DFT results

Within PBE, Ga$_2$Al$_2$Sb$_3$As in Fmm2 is found to have a theoretical minimum direct energy gap of 0.402 eV.
Measurements on Mg2Si (Fm-3m) find a smallest direct gap of 2.17 eV (roughly, at 77 K, by reflectivity). Within GW (G0W0 from PBE), Mg2Si in Fm-3m is found to have a theoretical minimum direct energy gap of 2.340 eV.
Li2H6SeSO10 in P1 was studied in PBE0@PBE, where its theoretical minimum direct energy gap equals 6.969 eV.
Within PBE, NaLiClBr in R3m (at p = 1.5 GPa) is found to have a theoretical minimum direct energy gap of 4.657 eV.
CTiO4 in Pmn21 was studied in r2SCAN, where its theoretical minimum direct energy gap equals 0.925 eV.
When InSe (layered) is measured, the smallest direct gap is 1.42 eV (optical). monoclinic indium(II) selenide in C2/m was studied in HSE06@PBE, where its theoretical minimum direct energy gap equals 1.661 eV.
When HfO2 (phase not stated) is measured, the smallest direct gap is 5.9 eV. hafnium dioxide in P4$_2$/nmc was studied in HSE06@PBE, where its theoretical minimum direct energy gap equals 6.588 eV.
lithium scandium tetrafluoride in R$\bar{3}$m (at p = 1.5 GPa) was studied in PBE, where its theoretical minimum direct energy gap equals 5.941 eV.
ZrGeSi$_2$O$_8$ in Imm2 was studied in PBE, where its theoretical minimum direct energy gap equals 2.182 eV.
La$_3$Si$_2$N$_3$O$_4$ in Immm ((001) in-plane biaxial strain of +2.25%) was studied in revTPSS, where its theoretical minimum direct energy gap equals 1.631 eV.
A sheet of CdCl2 (+1% uniaxial strain in its plane, at right angles to a shortest lattice vector) was studied in PBE+SOC, where its theoretical minimum direct energy gap equals 4.070 eV.
WMoO$_6$ in P2$_1$/m was studied in HSE06@PBE, where its theoretical minimum direct energy gap equals 3.531 eV.
Cd$_3$PbS$_2$Se$_2$ in Pm (in the unit cell of Cd$_3$HgS$_2$Se$_2$) was studied in HSE06@PBE, where its theoretical minimum direct energy gap equals 2.317 eV.
Measurements on unstrained AlP (F-43m) find a smallest direct gap of 3.56 eV (300 K). Within HSE06@PBE, zinc-blende AlP in F-43m (+2% biaxial strain in the (001) plane, other dimensions held) is found to have a theoretical minimum direct energy gap of 3.725 eV.
Within HSE06@PBE, HfGe$_3$O$_8$ in Cmmm is found to have a theoretical minimum direct energy gap of 3.671 eV.
Within HSE06@PBE, InAl$_3$NAs$_3$ in Cm is found to have a theoretical minimum direct energy gap of 1.160 eV.